According to PET-MAD-S 1.6 (machine-learned potential), the (0001) surface of alpha-Ga2O3 (space group R-3c) (6.8 Å film) has a specific surface energy of 1.13 J m⁻².
At the DFT-LDA level, a (11-20)-oriented Li$_{5}$NaP$_{2}$ surface (space group P3m1) (film thickness 8.6 Å) shows an electron affinity of 2.73 eV.
According to PW91, a (110)-oriented CoFePd$_{2}$ surface (space group Pmmm) (film thickness 6.6 Å) (remark: doubtful: it includes the strain energy of another functional's geometry) has a specific surface energy of 1.73 J m⁻².
At the BLYP+D3(BJ) level, a (100)-oriented CaLi$_{2}$O$_{4}$Si surface (space group I-42m) (film thickness 10.0 Å) shows a computed band gap E$_{g}$ of 3.99 eV.
According to DFT-LDA, a (001)-oriented LiZn surface (space group Fd-3m) (film thickness 7.4 Å) has a work function of 3.51 eV.
Measurements on GaN (P63mc) find an electron affinity of 4.1 eV. At the GGA-PBE level, a (110)-oriented zinc blende GaN surface (film thickness 7.9 Å) shows an electron affinity of 4.00 eV.
According to DFT-LDA, the (110) surface of CoNiCu2 (space group Pmmm) (8.1 Å film) (remark: doubtful: it includes the strain energy of another functional's geometry) has a specific surface energy of 2.14 J m⁻².
According to DFT-LDA, a (100)-oriented GeO$_{4}$Ti surface (space group P-42$_{1}$m) (film thickness 4.6 Å) has an ionization potential of 8.44 eV.
At the HSE03 level, a (010)-oriented AlAs$_{3}$GaIn$_{3}$N$_{2}$ surface (space group Cm) (film thickness 3.9 Å) shows a computed band gap E$_{g}$ of 2.34 eV.
At the GGA-PBE level, CeAgZnAs2 (space group P3m1) shows a computed band gap E$_{g}$ of 0.00 eV.
According to AM05, Sb$_\text{i}^{0}$ in NiSb$_{2}$ (space group Pnnm) (24 atoms per supercell) has a DOS within ~0.4 eV of E$_{F}$ of 0.459 states/eV per atom.
According to DFT-LDA, AlInN$_{2}$ (space group Pmn2$_{1}$) (remark: doubtful: it includes the strain energy of another functional's geometry) has a formation enthalpy of -1.05 eV atom⁻¹.
At the MACE-MPA-0 (machine-learned potential) level, O$_{4}$SnTi (space group Pmn2$_{1}$) shows a volume per atom of 11.6 Å^3/atom.
At the r2SCAN+D3(BJ) level, SSe$_{2}$Sn$_{2}$Te (space group Pm) shows a cell parameter a of 6.351 Å, a b-axis lattice constant of 3.875 Å, a unit-cell parameter c of 6.652 Å, a density of 5.631 g cm⁻³, an average nearest-neighbour interatomic distance of 2.685 Å and a lattice angle β of the conventional cell of 90.27 deg.
According to DFT-LDA, a nanosheet of AsCd$_{2}$I (space group P3m1) (thickness of 2 layers) (remark: doubtful) has a work function of 4.25 eV.
When the (110) surface of W (Im-3m) is measured, the work function is 5.1 eV ((110) face, clean metal, UV photoelectron spectroscopy). At the GGA-PBEsol level, a (110)-oriented W surface (film thickness 8.9 Å) shows a work function of 4.95 eV.
According to PW91, NbWMoSi6 (space group Fmm2) has a DOS within ~0.2 eV of E$_{F}$ of 0.284 states/eV per atom.
At the r²SCAN level, a (10-10)-oriented As$_{2}$Cu$_{4}$Sr surface (space group R-3m) (film thickness 6.1 Å) shows a work function of 3.80 eV.
Experiment gives undoped Cr2O3 (R-3c) a band gap of 3.4 eV. At the r2SCAN+rVV10 level, H$_\text{i}^{0}$ in eskolaite (Cr$_{2}$O$_{3}$) (40 atoms per supercell) shows a computed widest DOS gap near the Fermi level E$_{F}$ of 1.380 eV and a computed highest occupied to lowest unoccupied eigenvalue gap of 0.331 eV.
At the DFT-LDA level, a neutral Si-on-Ge antisite in Si2GeSn (space group P3m1) (36-atom cell) shows a DOS within ~0.4 eV of E$_{F}$ of 0.073 states/eV per atom.
According to GGA-PBEsol, In3GaAs4 (space group P-43m) has a computed highest occupied to lowest unoccupied eigenvalue gap of 0.000 eV.
At the DFT-LDA level, P$_\text{C}$ in AlCNb$_{2}$ (space group R-3m) (1/7 substitution) (remark: doubtful: it includes the strain energy of another functional's geometry) shows a ΔE$_{sub}$ of 1.31 eV.
According to BLYP, a (10-10)-oriented hcp Pd surface (space group P6$_{3}$/mmc) (film thickness 4.8 Å) has a DOS within ~0.2 eV of E$_{F}$ of 2.065 states/eV per atom.
According to r²SCAN, CHf$_{2}$N$_{3}$Zr$_{2}$ (space group R3m) (remark: doubtful: it includes the strain energy of another functional's geometry) has a formation enthalpy of -1.74 eV atom⁻¹.